Q: What does PBEsol+D3(BJ) give for a neutral Se-on-Te antisite (site 1 of 2) in In3GaTe2Se2 (R3m) (32-atom cell, from the pure elements) (remark: doubtful: it includes the strain energy of another functional's geometry)?
A: The formation energy is -0.42 eV.

Task: estimate the r2SCAN+D3(BJ) result for WAlN2 (P3m1).
Answer: volume 11.0 Å³ per atom

Task: estimate the MACE-MPA-0+D3(BJ) (machine-learned potential) result for perovskite YGaO3.
Answer: shear modulus (Hill average) 86.34 GPa, Young's modulus (Hill average) 224.7 GPa and Poisson's ratio (Hill average) 0.301

Q: What does SevenNet-0 (machine-learned potential) give for Mn3P (I-4)?
A: The volume is 10.8 Å³ per atom.
Experimentally, it has a volume of 12.13 Å³/atom (diffraction).